compound, symmetry, case, experiment, method, result
LiSrRhF6, P312, -, -, r2SCAN meta-GGA, modulus of rigidity (G) 24 GPa; Young's modulus 63 GPa
Ga3SiCN3, Pmn21, -, -, HSE06 hybrid DFT, calculated Eg (direct) 3.47 eV
Mn2Co21B6, Fm-3m, -, -, r2SCAN meta-GGA, volume 9.7 Å^3/atom
IrGe, Pnma, -, -, r2SCAN meta-GGA, modulus of rigidity (G) 68 GPa; Young's modulus 182 GPa
Ti2In, P63/mmc, ISPIN = 1, -, r2SCAN meta-GGA, ΔHf -0.18 eV atom⁻¹
Na2ZnO2, P21/c, -, -, r2SCAN meta-GGA, modulus of rigidity (G) 33 GPa; Young's modulus 84 GPa
ZrSnTe4, Cmc21, (010) face, -, r2SCAN meta-GGA, valence band maximum below the vacuum level 4.75 eV
Pd2S3, Pmmn, -, -, HSE06 hybrid DFT, "abs(ΔEg) (HSE06, in-plane strain ε = +1%) 62.4 meV"
PS2, P21, -, -, r2SCAN+rVV10, bulk modulus 15 GPa
C6H8O2N3Cl, P21/c, -, "volume 10.38 Å³/atom (298 K, diffraction)", r2SCAN+D4, volume 9.8 Å^3/atom
Ba2FeUO6, Fm-3m, -, -, r2SCAN meta-GGA, calculated energy band gap 0.51 eV
HoMoB4, Pbam, -, -, r2SCAN meta-GGA, bulk modulus 225 GPa
Na2BeSe2, Ibam, -, -, AFQMC on the volume (with the RPA's size correction), AFQMC bulk modulus 34.2 GPa; AFQMC equilibrium volume 20.96 Å^3/atom; volume correction ΔV/V from AFQMC -0.5 %
Ti2CrRh, P4/mmm, -, -, r2SCAN meta-GGA, crystallographic density Dx 7.25 g/cc; formation energy with respect to competing phases 30 meV atom⁻¹; atomization energy per atom 5.04 eV atom⁻¹; D(EF) 0.49 per eV per atom
Si2Se, Imma, -, -, r2SCAN meta-GGA, crystallographic density Dx 2.98 g/cc; formation energy with respect to competing phases 61 meV atom⁻¹
Ca2MnTaO6, P21/m, -, "CaMn0.5Ta0.5O3 (alloy, orthorhombic perovskite, Pnma): density 5.811 g/cm³ (X-ray density)", r2SCAN meta-GGA, crystallographic density Dx 5.82 g/cc; formation energy with respect to competing phases 15 meV atom⁻¹; atomization energy per atom 6.27 eV atom⁻¹